Calculated properties

Crystal & Space group & Method & Remark & Bulk elastic modulus [GPa] & experimental value \\
\hline
calcite-type indium(III) borate & - & PET-OMAD-S (machine-learned potential) & - & 161 & bulk modulus 158 GPa (synchrotron powder XRD in a diamond anvil cell at room temperature) \\
InAl3P2Sb2 & P-4m2, no. 115 & LDA & - & 66 & - \\
FeNbO4 (ferric niobate) & Cmmm, no. 65 & MACE-MPA-0 (machine-learned potential) & not the ground state & 197 & - \\
CaCuSi2 & P63/mmc & PBEsol & - & 76 & - \\
V6CoSe2 & P-62m, no. 189 & PBEsol & - & 194 & - \\
MgZnO2 & P-4m2 & PBEsol & - & 133 & - \\
KRhS2 & P-3m1, no. 164 & PBEsol & - & 73 & - \\
W3Zn2CdIn6 & Fmmm, no. 69 & PET-OMAD-S (machine-learned potential) & - & 136 & - \\
AgSnSb2 & Cmmm & PBEsol & - & 66 & - \\
HfScCoNi & Amm2, no. 38 & PBEsol & - & 133 & - \\
BaHfSb2O8 & C2/m, no. 12 & SevenNet-0+D3(BJ) (machine-learned potential) & - & 39 & - \\
Al4AsP3 & Amm2, no. 38 & PBEsol & - & 83 & - \\
Ba2SiGe & Amm2 & PBEsol & - & 35 & - \\
Hf3ZrO & Pm-3m, no. 221 & PBEsol & - & 146 & - \\
Ni2Ru3 & R-3m, no. 166 & PBEsol & - & 287 & - \\
NaZrAsO5 & C2/c, no. 15 & HSE06 & - & 67 & - \\
AuPd2Zn & I4/mmm & PBEsol & - & 176 & - \\
MgAg4P2 & P4_2/mnm, no. 136 & PET-OMAD-S (machine-learned potential) & - & 85 & - \\
BeZnS2 & I-42d & PET-MAD-S 1.6 (machine-learned potential) & - & 83 & - \\
orthorhombic strontium difluoride & - & PET-OMAD-S (machine-learned potential) & - & 68 & bulk modulus 74 GPa (powder, diamond-anvil X-ray diffraction) \\
CdGaBiTe2Se2 & C2, no. 5 & SevenNet-l3i5 (machine-learned potential) & - & 25 & - \\
RhCu2Al3 & P-3m1, no. 164 & PET-MAD-S 1.6 (machine-learned potential) & - & 139 & - \\
ZrTa2Al4 & I4/mmm, no. 139 & PBEsol & - & 143 & - \\
VPd2Ag & P4/mmm & LDA & - & 197 & - \\
Ti3Cu2Al & P4/mmm, no. 123 & PET-OMat-S (machine-learned potential) & - & 117 & - \\
SrCaNI & R-3m, no. 166 & LDA & - & 58 & - \\
Cu2B2SSe3 & C2, no. 5 & PET-MAD-S 1.6 (machine-learned potential) & - & 95 & - \\
K5AgO2Po & P4/mmm, no. 123 & PBEsol & - & 23 & - \\
NbRuB & P-62m, no. 189 & PBEsol & - & 297 & - \\
YTeO & Cmce & PBEsol & - & 89 & - \\
La4Al3Ga & Cm, no. 8 & MACE-MPA-0 (machine-learned potential) & doubtful: the cell is unstable against strain in DFT & 37 & - \\
Cu2Ga2STe3 & C2 & PET-MAD-S 1.6 (machine-learned potential) & - & 57 & - \\